First-principles data

LAK run on Ta₂Pd₅Ir₅ (P2/m), (1+1) SL (remark: doubtful: it includes the strain energy of another functional's geometry) finished: formation energy = -0.20 eV per atom
rVV10 run on 1T-CrTe₂ (P3̄m1) finished: density = 6.346 g/cm³, mean distance to the nearest neighbour = 2.727 Å, lattice constant a = 3.875 Å, lattice constant c = 6.182 Å, mean distance from Cr to its 6 nearest neighbours = 2.727 Å; vs expt.: a = 3.79, c = 6.1 Å (1T, quoted from earlier experiment)
HSE run on FrCsPtH2 (P4/nmm), 4 + 4 superlattice finished: volume = 27.7 Å³ per atom
PET-MAD-S 1.6 (machine-learned potential) run on W₂Ag₂CuAl₃ (P4mm) finished: formation energy = 0.26 eV per atom
r²SCAN run on CsAg2IBrCl (Pmmn), 2 + 2 superlattice finished: hole mass (harmonic mean over directions) = 1.069 m_e
DFT-LDA run on La₂Ir₂Zn (Immm) (remark: doubtful: it includes the strain energy of another functional's geometry) finished: formation energy = -0.61 eV per atom
SevenNet-0 (machine-learned potential) run on B19 WIr finished: formation energy = -0.40 eV per atom
WC run on SnPbSb₂O₄ICl (Amm2), (1+1) SL (remark: doubtful: it includes the strain energy of another functional's geometry) finished: formation energy = -1.23 eV per atom
r²SCAN run on CuHg₂BS₄ (I4̄) finished: lattice constant a = 5.499 Å, lattice constant c = 10.19 Å, density = 6.506 g/cm³, mean distance to the nearest neighbour = 2.147 Å, mean distance from S to its nearest neighbour = 1.942 Å
r²SCAN run on MgCu₂SnTe₄ (P4̄2m) finished: formation energy = -0.38 eV per atom
HSE run on Ca₄Zn₂Al (R3̄m) finished: density of states within about 0.4 eV of the Fermi level = 0.564 states/eV per atom
MACE-MPA-0 (machine-learned potential) run on Ti₂CrCo (P4/mmm) finished: bulk modulus = 169 GPa
DFT-LDA run on ordered GeSe₀.₅Te₀.₅, 2D sheet, double layer, 180° relative rotation, Se over a deeper Ge site (remark: doubtful) finished: work function = 3.87 eV
HSE run on CaPbTl₂Se₂Br₂ (R3m), (2+2) SL finished: calculated band gap = 1.30 eV
PET-OMAD-S (machine-learned potential) run on VZnAlGa (Pmm2), (2+2) SL finished: volume = 14.0 Å³ per atom
HSE run on CeAuGe (P6₃mc) finished: magnetic moment = 0.34 μB per atom
CAM-B3LYP run on ZnIn₂GeP₄ (I4̄2m) finished: calculated band gap = 4.09 eV
WC run on CuO (P4₂/mmc) finished: calculated band gap = 0.00 eV
HSE run on AgAuAl₂S₄ (P3m1), (2+2) SL finished: calculated band gap = 2.29 eV
GGA-PBEsol run on Ca₂Pt₂Cd (Immm) finished: volume = 21.7 Å³ per atom
GGA-PBEsol run on HfTiO (P2/c), (2+2) SL finished: density of states within about 0.4 eV of the Fermi level = 0.369 states/eV per atom
r²SCAN run on Gd2MoO2 (I4/mmm) finished: formation energy = -1.85 eV per atom
r²SCAN run on La2AuZnSiGe (P3m1), 2 + 2 superlattice finished: density of states within about 0.4 eV of the Fermi level = 0.597 states/eV per atom
GGA-PBEsol run on MoSi (Pnma) (remark: doubtful: the average over energy may be far from the value at the Fermi level itself, and can even change the other way) finished: density of states within about 0.4 eV of the Fermi level = 0.449 states/eV per atom
MS-PBEl run on TiCo₂CuAlGa (Pmm2), (1+1) SL finished: density of states within about 0.4 eV of the Fermi level = 0.570 states/eV per atom
GGA-PBEsol run on Nb₃Te (Pm3̄n) finished: density of states within about 0.4 eV of the Fermi level = 0.512 states/eV per atom
HSE run on GdTi₂Ir₂ (I4/mmm) finished: density of states within about 0.4 eV of the Fermi level = 0.555 states/eV per atom, spin polarisation near the Fermi level = 8.85 %, largest spin moment on one atom = 7.342 μB
vdW-DF2 run on Zn₂C₃ (C2/m) (remark: doubtful: this method may have relaxed the cell to another structure than the given one) finished: formation energy = 0.42 eV per atom
GGA-PBEsol run on La₂PdPtGe₄ (Amm2), (1+1) SL finished: volume = 20.6 Å³ per atom
DFT-LDA run on In2Ga2P2AsSb (P-4), 2 + 2 superlattice finished: calculated band gap = 0.20 eV
GGA-PBEsol run on WC-type RuB finished: density of states within about 0.4 eV of the Fermi level = 0.299 states/eV per atom
r2SCAN+rVV10 run on TaWRu4In2 (R-3m), 1 + 1 superlattice finished: density of states within about 0.4 eV of the Fermi level = 0.817 states/eV per atom